formula; space group; system; lab value; theory; calculated band gap [eV]
W3GeSi5; Cm; -; -; rSCAN; 0.0
PbSnI6; R3; sheet, 1 layer; -; r²SCAN+rVV10; 1.0
(110) tetragonal copper indium telluride surface; I-42d; slab thickness = 8.9 Å; bulk CuInTe2 (I-42d): band gap = 1.06 eV; DFT-PBEsol; 0.8
orthorhombic sodium selenate; Fddd; -; -; HSE06@PBE; 5.7
D023 HfAl3; I4/mmm; (100) surface, 7.9 Å film; bulk HfAl3 (I4/mmm): band gap = 0 eV (metallic, no gap); DFT (LDA); 0.0
(110) orthorhombic NaAlAsI surface; Fmmm; slab thickness = 8.8 Å; -; DFT (LDA); 0.6
cubic disodium oxide; Fm-3m; -; -; B3LYP; 3.9
tetragonal germania; -; -; band gap = 4.68 eV (rutile, 10 K, optical absorption); DFT-PBE; 1.7
rhombohedral cadmium titanium oxide; R32; -; CdTiO3 (Pnma): band gap = 2.8 eV (powder, diffuse reflectance); DFT-HSE06; 3.4
(010) monoclinic SnGeSTe surface; Cm; slab thickness = 4.2 Å; -; HSE06@PBE; 1.7
monoclinic W3MoS4Te4; Pm; -; -; DFT-r2SCAN; 0.6
rhombohedral bismuth(III) telluride; R-3m; 2D slab, thickness 1 layer; Bi2Te3 (R-3m): band gap = 0.1 eV (film, 2 layers, Scanning tunnelling spectroscopy); LDA (VWN); 1.0
tetragonal silicon disulfide; I-42d; -; -; GW (G0W0 from PBE); 4.6
Ga5AlP2NAs3; Pm; -; -; DFT-PBE; 0.0
(010) monoclinic SnSiO4 surface; P21/c; slab thickness = 6.8 Å; -; HSE06@PBE; 3.7
monoclinic MoSSe; Cm; 2D slab, thickness 1 layer; MoSSe (Janus 1H monolayer, P3m1): optical gap = 1.75 eV (monolayer, 77 K, photoluminescence); HSE06@PBE; 2.0